Simulation summary

| compound | space group | case | functional | remark | result | experimental value |
|---|---|---|---|---|---|---|
| tetragonal lead zirconate titanate 50/50 | P4mm | indium on the lead site (In_Pb) (site 2 of 2), 1/8 substitution | PBE | doubtful | total magnetization of the cell 1 μB; maximum site-projected spin moment 0.158 μB | - |
| C15 Mo2Zr | Fd-3m | neutral molybdenum vacancy defect (Vac_Mo), periodic cell with 24 atoms | vdW-DF-cx | - | D(E) averaged from about 0.4 eV below to about 0.4 eV above E_F 0.884 states/eV per atom | - |
| rhombohedral ordered Mg0.5Cd0.5Te | R3m | (11-20) slab, 9.2 Å thin film | PBEsol | - | valence band maximum below the vacuum level 5.6 eV | - |
| rhombohedral IrMgSr3O6 | R-3c | - | r²SCAN | - | magnetization M 0.1 μ_B/atom | - |
| zinc-blende Si0.5Ge0.5 | F-43m | - | GFN1-xTB (tight binding) | - | longitudinal wave velocity of the polycrystalline aggregate 5.960 km s⁻¹; polycrystalline transverse sound velocity 3.287 km s⁻¹; Debye temperature (elastic) 382.7 K | - |
| CdSb-type zinc monoantimonide | - | tin on the antimony site (Sn_Sb), 1/16 substitution | PET-OMat-S (machine-learned potential) | - | substitutional energy 0.5 eV | - |
| C16 CuAl2 | - | (101) slab, 3.8 Å thin film | LDA | - | work function φ 4.6 eV | - |
| orthorhombic MoTaN2 | Pmm2 | neutral tantalum on the molybdenum site (Ta_Mo), 32 atoms per supercell, pure elements as reference | revTPSS | doubtful: it includes the strain energy of another functional's geometry | ΔE_f -1.7 eV | - |
| zinc-blende gallium(III) nitride | F-43m | (110) slab, 9.5 Å thin film | PBE0@PBE | - | valence band maximum below the vacuum level 7.0 eV | GaN (P63mc): ionisation energy = 7.5 eV (p-type; sum of electron affinity and band gap) |
| orthorhombic bismuth fluoride | Pnma | (010) slab, 10.8 Å thin film | PBE+D3 | - | conduction band minimum below the vacuum level 3.9 eV | - |
| monoclinic CdSbSe3 | C2/m | sheet, 1 monolayer | PBE+D3(BJ) | - | cleaving energy 0.3 J/m² | - |
| tetragonal InAu | P4/mmm | (110) slab, 13.0 Å thin film | PBEsol | doubtful | D(E) averaged from about 0.2 eV below to about 0.2 eV above E_F 0.300 states/eV per atom | - |
| 3R-molybdenum(IV) sulfide | R3m | sheet, 4L | LDA | doubtful | valence band maximum below the vacuum level 5.2 eV | MoS2 (2H monolayer, P63/mmc): ionisation energy = 6.02 eV (monolayer, UPS) |
| monoclinic Mo2WS6 | Cm | sheet, 2L | HSE06@PBE | - | theoretical energy gap 1.8 eV | - |
| 1T-TaS2 | P-3m1 | - | PBE+D3(BJ) | - | D(E) averaged from about 0.2 eV below to about 0.2 eV above E_F 0.465 states/eV per atom; mean carrier speed at the Fermi energy 5.599 10⁵ m/s | - |
| TiMoGe2Si2 | C2 | (100) surface, 4.2 Å film | PBEsol | - | D(E) averaged from about 0.2 eV below to about 0.2 eV above E_F 0.491 states/eV per atom | - |
| tetragonal Ga4NP3 | P-4m2 | neutral phosphorus interstitial (P_i), periodic cell with 32 atoms | LDA | - | theoretical E_LUMO − E_HOMO 0.000 eV | - |
| rhombohedral Al5PAs3Sb | R3m | neutral aluminum vacancy defect (Vac_Al) (next to 4 As), periodic cell with 40 atoms | LDA | doubtful: the moment doesn't fit the electron count, so bands are partly filled on this k-mesh | total magnetization of the cell 0.731 μB; maximum site-projected spin moment 0.151 μB | - |
| orthorhombic tin(II) sulfate | Pnma | sheet, 1 monolayer | HSE06@PBE | - | conduction band minimum below the vacuum level 3.4 eV | - |
| rhombohedral Sn2CdMgO6 | R3 | nitrogen on the oxygen site (N_O) (4-fold site), with 8.33% nitrogen | LDA | - | total magnetization of the cell 1 μB; maximum site-projected spin moment 0.639 μB | - |
| tetragonal nickel monoaluminide | P4/mmm | iron on the nickel site (Fe_Ni), -1% biaxial strain in the (001) plane, 1/16 doping | PBE | - | a 2.864 Å; cell length c 2.930 Å; mean dopant–neighbour distance over the 8 closest atoms 2.488 Å; relative variation of the volume per atom -0.123 % | - |
| rhombohedral TiBi2PbO6 | R3 | neutral interstitial lithium atom (Li_i), periodic cell with 30 atoms | vdW-DF-C09 | - | total magnetization of the cell 0.997 μB; maximum site-projected spin moment 0.294 μB | - |
| trigonal Pd2Pt | P-3m1 | cobalt on the palladium site (Co_Pd) (next to 12 Pd), 1/16 substitution | r2SCAN+rVV10 | - | total magnetization of the cell 9.724 μB; maximum site-projected spin moment 2.406 μB | - |
| KBiO3 | R-3c | - | PBEsol | doubtful: it includes the strain energy of another functional's geometry | formation energy per atom -1.2 eV atom⁻¹ | - |
| cubic Ni20B6Sn3 | Fm-3m | manganese on the nickel site (Mn_Ni) (3-fold site), 1/20 substitution | r²SCAN | - | a 10.63 Å; mean dopant–neighbour distance over the 3 closest atoms 2.193 Å; relative variation of the volume per atom 1.288 % | - |
| monoclinic LiGeTaO5 | C2/c | - | SevenNet-l3i5 (machine-learned potential) | - | atomic volume 13 Å³ per atom | volume = 12.53 Å³/atom (293 K, diffraction) |
| orthorhombic NiPtGeSi | Pmc21 | - | PW91 | - | D(E) averaged from about 0.2 eV below to about 0.2 eV above E_F 0.254 states/eV per atom | - |
| orthorhombic Nb2TaCN2 | Imm2 | hafnium on the niobium site (Hf_Nb) (site 2 of 2), 25% Hf-doped, at a (001) biaxial strain of +1.5% (ordered structure's axes) | optB88-vdW | - | D(E) averaged from about 0.4 eV below to about 0.4 eV above E_F 0.383 states/eV per atom | - |
| rhombohedral SnGeSeTe | R3m | - | PBEsol | - | theoretical energy gap 0.2 eV | - |
| trigonal Si2SnC | P31m | - | PBEsol | doubtful: the gap is so narrow that the bands may be inverted | electron band mass 0.34 m0 | - |
| tetragonal IrZr2 | I4/mcm | copper on the iridium site (Cu_Ir), 1/8 substitution | PBEsol | - | D(E) averaged from about 0.4 eV below to about 0.4 eV above E_F 1.157 states/eV per atom | - |
| HfTiO4 | Pc | (010) surface, 14.2 Å film | PBEsol | - | conduction band minimum below the vacuum level 4.9 eV | - |